Computed values

When the samarium iron germanide Sm2Fe3Ge5 (space group Ibam) is calculated with GGA-PBE, the formation energy per atom is -0.47 eV/atom. When ordered W0.75Mo0.25S2 (space group Imm2) (-2% uniaxial strain along [100]) is calculated with PBE+D3(BJ), the computed energy band gap is 0.87 eV. Measurements on W0.75Mo0.25S2 (alloy, P63/mmc) find an optical gap of 1.9 eV (1 layer, reflectance contrast at room temperature). We ran PBEsol+D3 on HgCdSSe (space group P3m1) (-0.8% uniaxial strain along [0001]) and found that its computed energy band gap is 0.20 eV. When the vanadium niobium oxide VNbO4 (space group Cmmm) (+2% biaxial strain in the (001) plane) is calculated with GGA-PBEsol, the computed energy band gap is 0.00 eV. When Ir11Ni intermetallic (space group P-6m2) (+2.4% uniaxial strain along [1-100], other dimensions held) is calculated with optB88-vdW, the mean density of states in a window of roughly ±0.4 eV centred on EF is 1.379 states/eV per atom. When the titanium vanadium molybdenum nitride TiVMoN3 (space group P3m1) is calculated with DFT-LDA (remark: doubtful: it includes the strain energy of another functional's geometry), the formation energy per atom is -1.37 eV/atom. When Si8C5Ge3 (space group Pm) is calculated with GGA-PBEsol, the formation energy per atom is 0.34 eV/atom. We ran PBE+U on Rb3Mn2CoF9 (space group P63/mmc) and found that its atomic volume is 16.1 Å³/atom.